Calculated properties

At the GGA-PBEsol level, Cd2MgSe4Zn in Pmm2, no. 25 shows a transverse speed of sound in a polycrystal of 1.871 km/s and an elastic Debye temperature of 211.3 K.
According to optPBE-vdW, Cd2Hg3Zn3S8 in P3m1 (remark: doubtful: the gap is so narrow that the bands may be inverted) has a hole mass (harmonic mean over directions) of 0.182 m_e.
At the HSE12s level, Cd3Pt in P4/mmm, no. 123 shows a theoretical band gap of 0.00 eV.
At the HSE06 level, Au4Sc3Zr in I4mm, no. 107 (remark: doubtful: the cell and its end members may not have kept one structure) shows an energy of mixing from ZrAu and ScAu in the P4/nmm structure of 52.37 meV/atom.
At the LDA level, ZnCdO2 in P-6m2 shows a volume of 13.1 Å³/atom.
At the GGA-PBEsol level, GdGeO in C2/m, no. 12 shows a shear modulus (Hill average) of 62.78 GPa, a Young's modulus (Hill average) of 155.9 GPa, a highest zone-centre vibration of the computed cell of 471.2 cm⁻¹, a largest spin moment on one atom of 6.808 μB, a Poisson's ratio (Hill average) of 0.242 and a longitudinal speed of sound in a polycrystal of 4.918 km/s.
According to GGA-PBEsol, δ′-NNb in P6_3/mmc, no. 194 (uniaxial strain ∥ [1-100]: -0.75%) has a volume of 10.4 Å³/atom. In experiments on unstrained NNb (P63/mmc), the volume is 10.55 Å³/atom (diffraction).
According to HSE06, Al3B2P3As2 in R3m (+1.5% biaxial strain in the (0001) plane) has a volume of 18.1 Å³/atom.
According to HSEsol, AlAuZr in P6_3/mmc, no. 194 (uniaxial strain ∥ [11-20]: -1.5%) (remark: without LO-TO splitting) has a top optical phonon of 356 cm-1.
At the r²SCAN level, SSe2TeZn4 in I-42m, no. 121 shows a hole mass (harmonic mean over directions) of 0.335 m_e, a highest zone-centre vibration of the computed cell of 291.5 cm⁻¹ and an energy of mixing from Zn4Se3Te and Zn4S3Te in the I-42m structure of -2.245 meV/atom.
According to PBE0-1/3, In2O3 in Pbcn (+3% biaxial strain in the (010) plane, other dimensions held) has a lowest optical phonon at the zone centre (negative if imaginary) of 96.10 cm⁻¹.
At the HSE06 level, SbTe3 in P4/mmm, no. 123 (remark: doubtful) shows a density of states within about 0.2 eV of the Fermi level of 0.439 states/eV per atom and a mean Fermi velocity of 14.41 10⁵ m/s.
At the LDA level, SnTe8V4 in F-43m, no. 216 shows a net moment of 0.32 μB/atom.
According to r²SCAN, delafossite YCuO2 in R-3m has a volume of 15.3 Å³/atom.
At the GGA-PBEsol level, MoWZr in I4mm, no. 107 shows a volume of 17.2 Å³/atom.
According to LDA, full-Heusler AlCo2Fe (biaxially strained by -2% in the (001) plane) has a volume of 10.6 Å³/atom.